Crystal & Symmetry & Theory & Result & expt. \\
\hline
thallium chloride & Fm$\bar{3}$m, #225 & r2SCANh & calculated energy band gap 3.24 eV & TlCl (cubic, Pm-3m): band gap 3.2 eV \\
antimony trioxide & Cmme, #67 & DFT (PBE) & formation energy from the elements -1.25 eV/atom & Sb2O3 (phase not stated): formation enthalpy -698.73 kJ/mol (298 K) \\
NaVO3 & Cmcm & r2SCAN+U & formation energy from the elements -2.38 eV/atom & NaVO3 (C2/c): formation enthalpy -1150 kJ/mol, or -2.38 eV/atom \\
SrSnN2 & R-3m & DD-r2SCANH with spin-orbit coupling & calculated energy band gap 2.54 eV & - \\
chalcopyrite zinc germanium nitride & - & r2SCAN meta-GGA & mass per unit volume 6.09 g/cm³; decomposition energy (negative if stable) 6 meV per atom; cohesive energy of the solid 4.06 eV/atom & - \\
Cu$_{3}$TeS$_{3}$Cl & R3m, #160 & r2SCAN+rVV10 & modulus of elasticity in shear 16 GPa; Young's modulus 45 GPa & - \\
KVBr$_{3}$ & P6$_{3}$/mmc, #194 & r2SCAN+rVV10 & calculated energy band gap 2.42 eV & - \\
Na$_{2}$NiS$_{2}$ & Cmc2$_{1}$, #36 & r2SCAN+rVV10 & mass per unit volume 3.06 g/cm³; decomposition energy (negative if stable) 1 meV per atom; cohesive energy of the solid 3.63 eV/atom & - \\